compound; symmetry; case; expt.; functional; volume [Å3/atom]
Rb2KTeH; No. 123; +2% uniaxial deformation along [100]; -; r²SCAN+D3(BJ)-ATM; 33.4
CaSiTeO6; No. 188; +4.5% uniaxial deformation along [0001]; -; PBEsol; 12.3
CsAlSe3; No. 9; -; -; r2SCAN; 33.9
AgTl2AlF6; Fm-3m; -; -; rMS-RPBEl; 16.6
Sc4Au3In; No. 166; under biaxial strain of -1% in the (10-10) plane; -; r²SCAN+SOC; 19.8
Ba2AgCu; No. 160; under biaxial strain of -3% in the (11-20) plane; -; HSE06; 38.6
HfGeO4; I-4m2; -; HfGeO4 (I41/a): volume = 10.34 Å³/atom (diffraction); vdW-DF; 13.2
Na4SeS; No. 123; -; -; PET-MAD-S 1.6+D3(BJ) (machine-learned potential); 23.7